Simulation summary

compound, case, functional, volume per atom [A^3/atom], experimental value
NiAs-type palladium antimonide, initial structure: P63/mmc, GGA-PBEsol, 20, volume = 20.10 Å³/atom (diffraction)